CN3VZr3 (No. 123)
functional: MACE-MPA-0 (machine-learned potential)
remark: not the ground state
compression modulus: 243 GPa

Au6BBi2 (Fm-3m), on the lattice of Pd6BBi2
functional: PET-OMat-S (machine-learned potential)
compression modulus: 214 GPa

In2TiZn (No. 123)
functional: SevenNet-l3i5 (machine-learned potential)
compression modulus: 72 GPa

CoLaO3 (No. 74)
functional: GGA-PBEsol
compression modulus: 158 GPa
experiment: CoLaO3 (R-3c): bulk modulus 134 GPa (powder, 120 K, neutron diffraction to 6 GPa)